Crystal, Space group, Case, Functional, Remark, Result, measured
CaVGe3, P63/mmc, -, PBEsol, -, electronic density of states near the Fermi level (within about 0.2 eV) 0.395 states/eV per atom, -
Y3Lu3Ru4Ni2, I4/mmm, -, PBEsol, -, formation energy per atom -0.37 eV/atom, -
KCuS, Pnma, "(001) surface, 12.4 Å film", PBEsol, -, ionization potential 3.84 eV, -
NbNiCuAl, #216, "neutral missing Ni atom, 32-atom supercell", PBEsol, -, electronic density of states near the Fermi level (within about 0.4 eV) 0.576 states/eV per atom, -
Gd2O3, Ia-3, "H substituting for O, 1 in 24", HSE06, -, computed max. energy gap near E_F 3.892 eV; computed HOMO-LUMO gap 1.057 eV; net spin magnetization integrated over the cell 111 μ_B; maximum atom-resolved spin moment 6.934 μ_B, undoped Gd2O3 (Ia-3): band gap 5.4 eV (at an unstated temperature)
BaMgBiF, #129, -, PBEsol, -, C13 28.90 GPa; C33 45.06 GPa; C44 28.61 GPa; Hill-averaged Poisson ratio 0.251; polycrystalline longitudinal elastic wave velocity v_l 3.377 km s⁻¹; S-wave velocity of the polycrystalline material 1.946 km s⁻¹, -
Bi2Si3O9, #176, "Ir atom occupying a Bi lattice site, 1 of 4 replaced", PBEsol, -, energy of substitution 4.69 eV, -
RbKNaSb (110) surface, #216, slab thickness = 8.6 Å, MS2, doubtful: it includes the strain energy of another functional's geometry, surface energy γ 0.28 J/m^2, -
TaMo3Rh2Co2, #42, -, PBEsol, -, mass per unit volume 12.00 g/cm^3; average distance from each atom to its closest neighbor 2.617 Å; unit cell dimension a 5.402 Å; cell parameter along the b axis 7.532 Å; c lattice constant 10.78 Å; mean bond length at the Mo site for 12-fold coordination 2.682 Å, -
MgPb2Sn2Se5, Imm2, "(010) surface, 12.0 Å film", HSEsol, -, computed E_g 1.08 eV, -
K2NiF4-type Ca2SiO4, I4/mmm, -, HLE17, -, computed max. energy gap near E_F 5.280 eV; computed HOMO-LUMO gap 5.280 eV, -
Ga3PAs2 (110) surface, #20, slab thickness = 15.9 Å, SCAN+rVV10, -, ionization potential 5.08 eV, -
Ir5Co3, #65, -, r2SCAN+rVV10, -, electronic density of states near the Fermi level (within about 0.4 eV) 1.094 states/eV per atom; spin polarization ratio near the Fermi energy -14.47 %; maximum atom-resolved spin moment 1.961 μ_B, -
B3 ZnO, -, "Hf atom occupying a Zn lattice site, 1 of 16 replaced", PBEsol, "doubtful: the moment doesn't fit the electron count, so bands are partly filled on this k-mesh", net spin magnetization integrated over the cell 0.546 μ_B; maximum atom-resolved spin moment 0.013 μ_B, -
CdAs2, I4122, "Pb substituting for As, 1 in 16", r²SCAN, -, energy of substitution 1.27 eV, -
PtZn7, #225, -, HISS, -, bulk modulus B_0 113 GPa, -
PBr5 (010) surface, #57, slab thickness = 8.8 Å, r²SCAN, doubtful: it includes the strain energy of another functional's geometry, surface energy γ 0.05 J/m^2, -
TaRh6Pt5, Cmmm, -, OFR2, -, electronic density of states near the Fermi level (within about 0.4 eV) 1.135 states/eV per atom, -
WRhPt14, #123, "neutral missing Pt atom (site 1 of 5), pure-element reservoirs, 32-atom supercell", HSE06, doubtful: it includes the strain energy of another functional's geometry, ΔE_f 1.24 eV, -
SrAu2P, #119, "Se atom occupying a P lattice site, 1 of 9 replaced", LDA, -, electronic density of states near the Fermi level (within about 0.4 eV) 0.341 states/eV per atom, -
LaYAl2, #123, -, HISS, -, electronic density of states near the Fermi level (within about 0.4 eV) 0.336 states/eV per atom, -
GdSn2, Cmcm, "(010) surface, 8.1 Å film", r²SCAN, -, surface energy γ 1.00 J/m^2, -
GeTe2 (110) surface, #122, slab thickness = 8.3 Å, PBEsol, -, surface energy γ 0.30 J/m^2, -
ordered WS1.5Te0.5, -, "Bi atom occupying a W lattice site (next to 5 S and 1 Te) in a sheet, 1 of 12 replaced", r2SCAN+D3(BJ), doubtful, EA 5.36 eV, -